At the LDA (VWN) level, ScInAl2O6 (space group P-3m1) shows a mean electron effective mass of 0.44 electron masses. According to vdW-DF2, LuZrSbO6 (space group P312) has a volume of 13.9 Å³ per atom. According to PET-OMAD-S (machine-learned potential), YSn3Sb4 (space group Pm-3m) has a formation energy of -0.25 eV per atom. According to DFT (PBEsol), BeZn3Se4 (space group P-43m) has a highest zone-centre vibration of the computed cell of 459.9 cm⁻¹ and an energy of mixing from ZnSe and BeSe in the F-43m structure of 15.54 meV/atom. At the PET-MAD-S 1.6 (machine-learned potential) level, Cd4ZnSeTe4 (space group I-4m2) (-2.25% biaxial strain in the (001) plane, other dimensions held) shows an energy relative to the unstrained cell of 9.510 meV/atom and a mean in-plane stress, positive in tension of -2.188 GPa. According to DFT (PBEsol), Ba3Pd3Zn3Ga2Si (space group Cm) has a formation energy of -0.50 eV per atom. According to PET-OMAD-S (machine-learned potential), LuTaGe4 (space group Amm2) has a bulk modulus of 105 GPa. According to DFT-LDA, Rb2PdAsP (space group P21/m) (-2.4% biaxial strain in the (001) plane) has a calculated band gap of 0.70 eV. According to DD-RSH-CAM, ScSI (space group R-3m) (in the YSI lattice) has a calculated smallest direct gap of 3.875 eV. According to DFT-LDA, ScZn2SbS5O (space group P1) (remark: doubtful: it includes the strain energy of another functional's geometry) has a formation energy of -1.04 eV per atom. At the MACE-MPA-0 (machine-learned potential) level, NbTaV (space group Imma) shows a volume of 17.1 Å³ per atom. At the HISS level, Au4Al3 (space group I4/mmm) shows a volume of 16.3 Å³ per atom. At the rMS-RPBEl level, Ti4SiCN2 (space group Pmm2) (in the Mo4SiCN2 lattice) shows a calculated band gap of 0.00 eV. At the rVV10 level, Mo3S4SeTe (space group Cm) shows a hole mass (harmonic mean over directions) of 0.952 m_e, a shear modulus (Hill average) of 30.36 GPa, a Young's modulus (Hill average) of 76.03 GPa and a Poisson's ratio (Hill average) of 0.252. According to DFT (PBEsol), In3AlP3Sb (space group Cm) has a formation energy of -0.20 eV per atom. According to DFT (r2SCAN), Ba2CuO2F2 (space group I4/mmm) (applied [110]–[001] shear of +1.8%) has a mean distance to the nearest neighbour of 2.384 Å, a shortest distance from F to its first shell of neighbours of 2.708 Å and a longest distance from F to its first shell of neighbours of 2.906 Å. At the HISS level, TaSb2 (space group P4/nmm) shows a calculated band gap of 0.00 eV. Measurements on TaSb2 (C2/m) find a band gap of 0 eV (a metal, no gap). At the CHGNet 0.3.0 (machine-learned potential) level, WAs2 (space group C2/m) (+1% biaxial strain parallel to (001)) shows an energy relative to the unstrained cell of 1.372 meV/atom and a mean in-plane stress, positive in tension of 1.280 GPa. According to DFT (PBEsol), InNbO4 (space group Cmcm) has a volume of 14.8 Å³ per atom. When InNbO4 (P2/c) is measured, the volume is 11.96 Å³/atom (diffraction). At the r²SCAN+D3(BJ) level, HfSeTe (space group P3m1) (uniaxial strain ε = +3.6% along [11-20]) shows a lattice constant a of 3.871 Å, a lattice constant c of 19.41 Å, a density of 7.464 g/cm³, a mean distance to the nearest neighbour of 2.755 Å, a shortest distance from Te to its first shell of neighbours of 2.853 Å and a longest distance from Te to its first shell of neighbours of 2.904 Å. At the vdW-DF2 level, InVO4 (space group F-43m) (in the InTaO4 lattice) (remark: without LO-TO splitting) shows a highest zone-center phonon frequency of 802 cm⁻¹. As measured, unstrained InVO4 (Cmcm) has a highest zone-centre phonon of 918 cm⁻¹ (Raman). According to DFT (r2SCAN), MgGaAsO (space group Pca2_1) has a density of 4.558 g/cm³, a mean distance to the nearest neighbour of 2.103 Å, a lattice constant a of 6.245 Å, a lattice constant b of 7.185 Å, a lattice constant c of 6.006 Å and a mean distance from the As site to its 4 nearest neighbours of 2.459 Å. According to PET-OMAD-S (machine-learned potential), Mg2PI (space group R3m) has a volume of 24.0 Å³ per atom. According to optPBE-vdW, Gd3GaC (space group Pm-3m) has a lowest optical phonon at the zone centre (negative if imaginary) of 50.53 cm⁻¹.